Simulation summary

Task: estimate the HSE result for trigonal SrAlSnH in P3m1.
Answer: calculated smallest direct gap 1.673 eV

Task: estimate the HSE06@PBE result for the (010) facet of monoclinic Ga$_{4}$PAsSb$_{2}$ in Cm (4.1 Å film).
Answer: calculated smallest direct gap 2.121 eV

Task: estimate the PBE+D3 result for monoclinic Al$_{3}$InP$_{2}$Sb$_{2}$ in Cm.
Answer: calculated smallest direct gap 0.925 eV

Task: estimate the GGA-PBE result for a (100) film of Al3P2As (about 8 Å thick ({110} on the underlying cubic axes)).
Answer: calculated smallest direct gap 1.659 eV

Q: What does GGA-PBE give for the (100) facet of tetragonal LiBeAs in P4/nmm (7.5 Å film)?
A: The calculated smallest direct gap is 1.565 eV.

Task: estimate the HSE06@PBE result for orthorhombic ditantalum pentoxide in Pmmn.
Answer: calculated smallest direct gap 4.708 eV
Measurements on Ta2O5 (Amm2) find a band gap of 4.0 eV (powder, diffuse reflectance).

Task: estimate the LAK result for wurtzite AlP in P63mc.
Answer: calculated smallest direct gap 3.321 eV
As measured, AlP (F-43m) has a smallest direct gap of 3.6 eV (298 K).

Q: What does HSE give for the (110) facet of tetragonal SrCaPBr in P4/mmm (12.3 Å film)?
A: The calculated smallest direct gap is 1.185 eV.